At the HISS level, ZrCoSi (space group Pnma) shows an electronic density of states near the Fermi level (within about 0.4 eV) of 0.432 states/eV per atom.
According to SCAN+rVV10, AuZnAs (space group P-43m) (remark: doubtful) has an electronic density of states near the Fermi level (within about 0.4 eV) of 0.416 states/eV per atom.
According to DFT (PBEsol), In3AlSb4 (space group C2/c) has an electronic density of states near the Fermi level (within about 0.4 eV) of 0.536 states/eV per atom and a total energy with respect to the C2/m configuration with 42% unlike-atom pairs of -1.535 meV atom⁻¹.
According to optB88-vdW, PbGe14Si (space group P3m1) (pressure: 2 GPa) has an electronic density of states near the Fermi level (within about 0.4 eV) of 0.118 states/eV per atom.
According to vdW-DF, Ti5Pb3 (space group P63/mcm) has an electronic density of states near the Fermi level (within about 0.4 eV) of 1.062 states/eV per atom.
According to BEEF-vdW, PtNi (space group R-3m) (AFM, alternating (0001) planes) has an electronic density of states near the Fermi level (within about 0.4 eV) of 1.709 states/eV per atom and a maximum spin magnetic moment on a single atom of 0.476 μ_B. When Ni0.5Pt0.5 (alloy, Fm-3m) is measured, the ordered moment is 0.28 μB (for Ni, magnetic diffuse neutron scattering).
According to r2SCAN meta-GGA, TiSiGe (space group P2/c) ((010) biaxial strain, ε_∥ = -4.5%, ε_⊥ = 0) has an electronic density of states near the Fermi level (within about 0.4 eV) of 0.337 states/eV per atom, an E_strain of 69.52 meV atom⁻¹ and a mean in-plane stress (negative in compression) of -18.48 GPa.
According to HSE06 hybrid DFT, HfZrPt12In2 (space group I4/mmm) has an electronic density of states near the Fermi level (within about 0.4 eV) of 0.390 states/eV per atom.
At the MS1 level, SrCu2O3 (space group Pmmn) (ε_[001] = -3%, uniaxial) shows an electronic density of states near the Fermi level (within about 0.4 eV) of 0.295 states/eV per atom.
According to HSE06 hybrid DFT, La4Y2Si3Se3 (space group C2/m) has an electronic density of states near the Fermi level (within about 0.4 eV) of 0.236 states/eV per atom.
At the r2SCAN meta-GGA level, Y4RuNi3 (space group I4/mmm) ((001) biaxial strain, ε_∥ = +1.5%, ε_⊥ = 0) shows an electronic density of states near the Fermi level (within about 0.4 eV) of 0.616 states/eV per atom, an E_strain of 5.783 meV atom⁻¹ and a mean in-plane stress (negative in compression) of 3.162 GPa.
At the r2SCAN meta-GGA level, ScRhSn (space group Pnma) shows an electronic density of states near the Fermi level (within about 0.4 eV) of 0.465 states/eV per atom.
At the HSE06 hybrid DFT level, ScTiHf2Pd12 (space group I4/mmm) (ε_[100] = -1%, uniaxial) shows an electronic density of states near the Fermi level (within about 0.4 eV) of 0.088 states/eV per atom.
At the r2SCAN meta-GGA level, Fe5Co2Ni5 (space group C2/m) shows an electronic density of states near the Fermi level (within about 0.4 eV) of 0.648 states/eV per atom, a near-E_F spin polarization of -59.42 % and a maximum spin magnetic moment on a single atom of 3.044 μ_B.
At the DFT-LDA level, TaPt3Se6Te2 (space group P3m1) shows an electronic density of states near the Fermi level (within about 0.4 eV) of 0.445 states/eV per atom.
At the r2SCAN meta-GGA level, Sc6SnGeO4 (space group C2/m) shows an electronic density of states near the Fermi level (within about 0.4 eV) of 0.443 states/eV per atom.
According to r2SCAN-L, Pt2Al (space group Pnma) has an electronic density of states near the Fermi level (within about 0.4 eV) of 0.361 states/eV per atom.
At the HSE06+D3(BJ) level, V5S4Se6 (space group P3m1) (ε_[1-100] = -1.2%, uniaxial) shows an electronic density of states near the Fermi level (within about 0.4 eV) of 0.416 states/eV per atom.
At the DFT-LDA level, Sn3Ge2Pb7 (space group P3m1) shows an electronic density of states near the Fermi level (within about 0.4 eV) of 0.261 states/eV per atom.
At the DFT (PBEsol) level, ZrNbCu2Sn4 (space group Cm) (pressure: 4 GPa) shows an electronic density of states near the Fermi level (within about 0.4 eV) of 0.323 states/eV per atom.
At the DFT (PBEsol) level, FeTi2S4 (space group Fd-3m) (pressure: 4 GPa) shows an electronic density of states near the Fermi level (within about 0.4 eV) of 0.827 states/eV per atom and a maximum spin magnetic moment on a single atom of 2.282 μ_B.
According to BEEF-vdW, Ba2TiO3H (space group Immm) has an electronic density of states near the Fermi level (within about 0.4 eV) of 0.381 states/eV per atom.
According to DFT (PBEsol), SrCa5Pt3Li3 (space group Cm) (pressure: 0.5 GPa) (remark: doubtful: the average over energy may be far from the value at the Fermi level itself, and can even change the other way) has an electronic density of states near the Fermi level (within about 0.4 eV) of 0.546 states/eV per atom.
At the PBEsol+SOC level, W2VO6 (space group P42/mnm) shows an electronic density of states near the Fermi level (within about 0.4 eV) of 0.457 states/eV per atom, a maximum spin magnetic moment on a single atom of 1.601 μ_B and a magnitude of the largest atomic orbital magnetic moment of 0.057 μ_B.